First-principles data

TaCuZn2 (P4mm) by DFT-LDA => electronic DOS in a window of about ±0.2 eV centered on the Fermi energy 0.408 states/eV per atom, mean Fermi velocity ⟨vF⟩ 6.360 10⁵ m/s
Ru2PtCuAl2 (Cmmm) by HISS+SOC => theoretical Eg 0.00 eV
YScSn (P4/nmm) by hybrid DFT (HSE06) => electronic DOS in a window of about ±0.2 eV centered on the Fermi energy 0.421 states/eV per atom
Pd2PtGe2 (100) (Cmc21), 7.6 Å slab by DFT (r2SCAN) (remark: doubtful) => electronic DOS in a window of about ±0.2 eV centered on the Fermi energy 0.352 states/eV per atom
Sb2STe2 (Pm), atomically thin sheet, 1 monolayer by HSE06+D3 => energy of cleavage 0.24 J m⁻²
Co4B6O13 (I-43m), Bi replacing Co, substituted fraction x = 1/8 by rMS-RPBEl (remark: not the ground state) => theoretical max. energy gap near EF 1.303 eV, theoretical highest occupied to lowest unoccupied eigenvalue gap 0.000 eV
IrP2 (P21/c), Sb substituting for P (site 2 of 2), 12.5% Sb by DFT (r2SCAN) => cell parameter a 5.898 Å, cell parameter along the b axis 5.922 Å, c-axis lattice parameter 5.979 Å, average nearest-neighbor distance at the 4-coordinate dopant site 2.513 Å, relative variation of the volume per atom 5.970 %
La5CS4 (I4/m) by MACE-MPA-0 (machine-learned potential) => bulk modulus B 74 GPa
CrRu3 (0001) (P63/mmc), 6.3 Å slab by DFT (PBEsol) => electronic DOS in a window of about ±0.2 eV centered on the Fermi energy 1.015 states/eV per atom, spin polarization near EF -19.23 %, maximum site-projected spin moment 1.283 μ_B
InGa2P2Sb (Cm) by hybrid DFT (HSE06) => theoretical Eg 1.15 eV
YCuSTe (010) (P21/c), 7.4 Å slab by DFT (PBEsol) => surface formation energy 0.86 J m⁻²
TaNbC2 (I41/amd), (101) surface, 8.0 Å film by hybrid DFT (HSE06) => work function Φ 3.53 eV
Ga6N2PAs3 (P1), C replacing N (site 2 of 2), substituted fraction x = 1/4 by MACE-MPA-0 (machine-learned potential) => energy of substitution 1.61 eV
chalcopyrite-type CuPN2, Bi replacing P, substituted fraction x = 1/8 by r2SCAN+rVV10 => theoretical highest occupied to lowest unoccupied eigenvalue gap 0.267 eV
NbNi2Si2 (I4/mmm), Al replacing Ni, substituted fraction x = 1/10 by HISS => electronic DOS in a window of about ±0.4 eV centered on the Fermi energy 0.230 states/eV per atom
V11Fe (001) (Immm), 6.2 Å slab by HISS (remark: doubtful: it includes the strain energy of another functional's geometry) => surface formation energy 3.01 J m⁻²
HfZr2Ru3Co3Al3 (Imm2) by DFT-LDA (remark: doubtful: it includes the strain energy of another functional's geometry) => HfRuCoAl–ZrRuCoAl mixing energy (F-43m endmembers as reference) 0.380 meV atom⁻¹
Nb3Te4 (P63/m), Bi replacing Nb, substituted fraction x = 1/12 by DFT (PBEsol) => electronic DOS in a window of about ±0.4 eV centered on the Fermi energy 0.476 states/eV per atom
Ti4Nb4Zn (I4/mmm), (100) surface, 9.4 Å film by hybrid DFT (HSE06) => theoretical Eg 0.00 eV
Pt3TeSSe4 (P3), neutral Te-on-Se antisite (site 2 of 2), 27-atom supercell, referenced to the pure elements by r2SCAN+rVV10 => ΔEf 0.09 eV
Br4I3Cl (Imm2) by HSE06+D3(BJ) (remark: doubtful: it includes the strain energy of another functional's geometry) => BrCl–BrI mixing energy (Cmcm endmembers as reference) -8.945 meV atom⁻¹
Ga5Al3N6As2 (P3m1), Ge replacing As (next to 4 Ga), substituted fraction x = 1/6 by hybrid DFT (HSE06) => electronic DOS in a window of about ±0.4 eV centered on the Fermi energy 0.071 states/eV per atom
MgSe (Cm) by DFT (PBEsol) => harmonic mean of the directional hole effective masses 0.554 m0
Ti3Mo2Si3 (Amm2), neutral Si vacancy (site 3 of 4), 32-atom supercell, referenced to the pure elements by hybrid DFT (HSE06) (remark: doubtful: it includes the strain energy of another functional's geometry) => ΔEf 3.89 eV
NiV2Se4 (C2/m) by DFT (r2SCAN) => V/N 17.2 Å³/atom; vs lab value: volume = 17.41 Å³/atom (diffraction)
CoAlSi (F-43m), neutral Co-on-Al antisite, 24 atoms/cell by rev-vdW-DF2 => electronic DOS in a window of about ±0.4 eV centered on the Fermi energy 0.596 states/eV per atom
NaCu4S4 (P-3m1), I replacing S (next to 4 Cu), x_I = 6.25% by DFT (PBEsol) => cell parameter a 3.813 Å, c-axis lattice parameter 12.10 Å, average nearest-neighbor distance at the 4-coordinate dopant site 2.692 Å, relative variation of the volume per atom 2.782 %
Y2Sb, (001)-oriented film, about 8 Å thick, with lutetium in place of the outermost yttrium by DFT (PBEsol) => electronic DOS in a window of about ±0.2 eV centered on the Fermi energy 0.814 states/eV per atom
1T-Ta2CS2 (P-3m1) by HSE06+D3(BJ) (remark: doubtful: it includes the strain energy of another functional's geometry) => ΔHf -1.14 eV/atom
TaCo6Al5 (Cmmm), (010) surface, 18.3 Å film by DFT (PBEsol) => total magnetic moment per atom 0.00 μ_B/atom
Y8SiTe3Se3 (R-3m), S replacing Se, substituted fraction x = 1/6 by DFT (r2SCAN) => electronic DOS in a window of about ±0.4 eV centered on the Fermi energy 0.424 states/eV per atom
Hf4MnFe3 (P4/mmm) by BEEF-vdW (remark: doubtful: it includes the strain energy of another functional's geometry) => ΔHf -0.28 eV/atom